formula; symmetry; system; lab value; method; remark; result
1T-Sc2CCl2; P-3m1; interstitial H; -; a hydrogen-like model (on r2SCAN+rVV10's band mass); a hydrogen-like estimate; "donor depth below Ec 0.03 eV; depth ΔE of the deepest defect level from the closer of Ec and Ev 0.03 eV"
cubic Ba2NiNbO6; Fm-3m, cubic; -; -; r2SCAN; -; "maximum magnetic moment on an individual atom 1.10 μ_B; saturation magnetization 0.09 T; abs((N_↑ − N_↓)/(N_↑ + N_↓)) at EF 100 %; energy of the lowest non-ferromagnetic order relative to the ferromagnetic state 6 meV per magnetic atom"
orthorhombic CoB3S3; Cmc21, orthorhombic; -; -; PBEsol; -; heat of formation -0.24 eV per atom
monoclinic ordered LiBa0.5Ca0.5H3; Cm, monoclinic; -; -; r2SCAN; -; heat of formation -0.57 eV per atom
beta-Zn2P2O7; -; -; Zn2P2O7 (C2/c): volume = 11.02 Å³/atom (350 K, diffraction); r2SCAN; -; volume per atom 10.8 Å^3/atom
MgFe2Ge2; I4/mmm; -; -; r2SCAN; -; total magnetic moment per atom 0.90 μ_B/atom
hexagonal Tl3PO4; P63, hexagonal; -; -; r2SCAN; -; "D_calc 7.34 g/cm³; decomposition energy (negative if stable) -190 meV atom⁻¹; cohesive energy Ec 4.31 eV per atom"
BaTa2O3(AsO4)2; R32; metal: Al, role: anode; -; r2SCAN; -; "average discharge voltage to a 0.05 V cutoff vs. Al metal 0.65 V; Al storage capacity down to 0.05 V 1429 mAh/g; relative volume change upon reaction with aluminum down to 0.05 V 73 %"
three-coordinate fluorine with a neighboring aluminum atom in polar-phase HfO2 at a relative chemical potential Δμ(O) of −2.8 eV; -; -; -; VASP (PBEsol, Makov-Payne); Fermi level 2 eV below the conduction edge; energy of formation 0.438 eV
SrCaAl4; F-43m; -; -; r2SCAN; -; heat of formation -0.31 eV per atom
tetragonal LuSF; P4/nmm, tetragonal; -; -; r2SCAN; -; total magnetic moment per atom 0.00 μ_B/atom
orthorhombic KTh4Si5; Cmcm, orthorhombic; -; -; PBE; -; total magnetic moment per atom 0.00 μ_B/atom
hexagonal BN; P-6m2, hexagonal; -; -; DD-r2SCANH; -; lowest direct band-to-band transition energy minus band gap in DD-r2SCANH 0.28 eV
orthorhombic BaIn2Te4(0 1 1) surface; Cccm, orthorhombic; -; -; r2SCAN+rVV10; -; γ_surf 0.31 J/m^2
monoclinic BeCN2(0 0 1) surface; P21/c, monoclinic; -; -; r2SCAN+rVV10; -; E_vac − E_VBM 5.93 eV
Si: the Si(001) surface with 2 B, 1 Si and 3 H added, structure b8f558; -; -; -; our DFT code (PBEsol); -; E − E_initial -6.65 eV
ZnTe with 25% CdTe, doped with 10^17.5 cm⁻³ Cu and 10^16.3 cm⁻³ In, grown at 900 °C with anion share 0.3; -; -; -; VASP (PBEsol); -; "log₁₀ of the hole density in cm⁻³ 18.12; log₁₀(solubility/cm⁻³) 19.59; chemical-potential supersaturation -0.734 eV"
Pb2Bi2U2O11; Pm; -; -; r2SCAN; -; "D_calc 9.42 g/cm³; decomposition energy (negative if stable) 65 meV atom⁻¹; cohesive energy Ec 5.29 eV per atom"
Ba–O pair in Al1Ga34In1N36; -; -; -; HSE06 with charge correction, and PBE+U band edges corrected to HSE06; -; "trap level above the valence band edge 0.9035 eV; photoluminescence energy 1.84 eV"
Sb in −1% strained Ge(001) in the presence of As (Δμ = −0.2 eV); -; -; -; our DFT code (LDA); -; "specific surface energy 0.593 J/m^2; chemical potential Δμ at clearing -0.666 eV; mean surface stress 1.63 N/m; margin to a phase boundary 0.47 eV; segregation energy ΔE_seg -1.22 eV"
rhombohedral ThZrO4; R-3m, rhombohedral; -; -; r2SCAN; -; computed smallest direct band-gap energy Eg,dir 4.48 eV
rhombohedral LuInO3; R-3, rhombohedral; -; -; HSE06; -; computed smallest direct band-gap energy Eg,dir 4.55 eV
pure-silica chabazite (SiO2); R-3m, rhombohedral; neutral point defect V_Si, Si-rich; -; r2SCAN; -; formation energy 14.97 eV
YScPd2; Fm-3m; (331) surface; -; PBE; -; γ_surf 1.16 J/m^2
tetragonal TiNbC2; P4/mmm, tetragonal; -; -; r2SCAN; -; volume per atom 10.7 Å^3/atom
BaOs2Si2; I4/mmm; -; -; r2SCAN; -; heat of formation -0.47 eV per atom
orthorhombic KHF2(2 0 1) surface; Pnnm, orthorhombic; -; -; r2SCAN+rVV10; -; γ_surf 0.27 J/m^2
tetragonal TiGeSe; P4/nmm, tetragonal; -; -; r2SCAN; -; heat of formation -0.86 eV per atom
akimotoite (MgSiO3); R-3, rhombohedral; point defect He_i; -; r2SCAN; -; "He binding energy (one added atom) -1.78 eV; change in cell volume induced by one extra helium atom 2.8 Å3; Δμ_tot of the cell upon incorporation of a single He atom 0.00 μ_B"
monoclinic CaCo2O4; P21/m, monoclinic; -; -; r2SCAN; -; "D_calc 4.94 g/cm³; decomposition energy (negative if stable) -38 meV atom⁻¹; cohesive energy Ec 5.22 eV per atom"
rhombohedral ordered Cs0.5Na1.5O; R3m, rhombohedral; -; -; r2SCAN; -; total magnetic moment per atom 0.00 μ_B/atom
rhombohedral YAuTe2; R-3m, rhombohedral; -; -; HSE06; -; computed band gap 1.50 eV